Simulation summary

Formula  Symmetry  Case  expt.  Theory  Remark  Result
Al₄NP₃  Amm2  at 4 GPa  -  DFT (r2SCAN)  without LO-TO splitting  highest-frequency Γ mode without LO–TO splitting 593 cm⁻¹
Pb₂SiGeC₂  P3m1  -  -  hybrid DFT (HSE06)  -  enthalpy of formation 0.86 eV/atom
GaBiTe₂  C2/m  -  -  DFT (PBEsol)  -  V/N 29.7 Å3/atom
In₃Al₂P₂Sb₃  R3m  +3% biaxial strain parallel to (0001), zero out-of-plane strain  -  hybrid DFT (HSE06)  -  computed minimum direct energy gap 0.196 eV
Al₂GaP₃  R3  -  -  PET-OMat-S (machine-learned potential)  -  enthalpy of formation -0.55 eV/atom
Rb3ICl2F6  C2/m  -  -  DFT (r2SCAN)  -  V/N 26.8 Å3/atom
CsZn4P2As  P4/mmm  -  -  PBEsol+SOC  doubtful: differences from other cells or methods may come from unequal k-meshes, smearings or other settings  B0 41 GPa
ScHf₃N₄  Pm3̄m  -  -  DFT (r2SCAN)  -  V/N 11.5 Å3/atom
Ca2ScNbO6  Fm-3m  -  -  DFT (LDA)  doubtful: it includes the strain energy of another functional's geometry  enthalpy of formation -3.33 eV/atom
Nb₅Ag  Cmmm  [100] axis strained by +3%, remaining dimensions unchanged  -  DFT (r2SCAN)  -  electronic DOS in a window of about ±0.2 eV centered on the Fermi energy 0.932 states/eV per atom; strain-induced change in total energy 10.25 meV per atom; uniaxial stress (+ tensile, − compressive) 5.529 GPa
HfSnS₄  P3̄m1  -  -  DD-RSH-CAM  -  computed minimum direct energy gap 2.832 eV
Cs2ThAu2Se4  C2/m  -  -  hybrid DFT (HSE06)  -  computed minimum direct energy gap 2.127 eV
In2ScAl2N5  R3m  -  -  DFT (r2SCAN)  -  calculated density 4.999 g/cm3; ⟨dNN⟩ 1.979 Å; lattice parameter along the a axis 3.336 Å; c 41.22 Å; mean distance d_avg of the 4 nearest atoms from the Sc site 2.075 Å
Hf2NbAl  P4/mmm  -  -  DFT (PBEsol)  -  frequency of the lowest Γ-point optical mode (negative values denote imaginary frequencies) 127.4 cm⁻¹
B2 TiCo  Pm3̄m  strained +4.5% in shear between [001] and [110]  unstrained TiCo (Pm-3m): band gap 0 eV (a metal, no gap)  PBEsol+DMFT  -  computed Eg 0.00 eV
Ga2Te3  Cm  -  Ga2Te3 (sphalerite type, F-43m): band gap 1.1 eV  LMBJ  -  computed Eg 0.69 eV
Sr₂Br₃Cl  P4̄m2  -  -  DFT (r2SCAN)  -  V/N 32.6 Å3/atom
ScCu₂Zn  Fm3̄m  in the unit cell of ScAu₂Zn  -  HISS  -  electronic DOS in a window of about ±0.2 eV centered on the Fermi energy 0.512 states/eV per atom; avg. Fermi velocity vF 6.363 10⁵ m/s
LiOsF₆  R3̄  -  -  DFT (PBEsol)  -  computed Eg 1.12 eV
zinc silicon nitride  R3̄m  [112̄0] axis strained by +1%, remaining dimensions unchanged  -  DFT (LDA)  -  computed minimum direct energy gap 2.628 eV
In₂Au₄AsBi  I4/mmm  -  -  AM05  doubtful: it includes the strain energy of another functional's geometry  enthalpy of formation 0.00 eV/atom
PdNiF₆  R3̄  strained +1.5% in shear between [0001] and [112̄0]  -  MACE-MPA-0 (machine-learned potential)  without LO-TO splitting  highest-frequency Γ mode without LO–TO splitting 542 cm⁻¹
Co2PdPt5  I4/mmm  -  -  MS0  -  net spin moment 0.79 Bohr magnetons per atom
cubic TiS2  Fd-3m  -  TiS2 (C2/m): volume 39.12 Å³/atom (diffraction)  GFN1-xTB (tight binding)  -  V/N 18.8 Å3/atom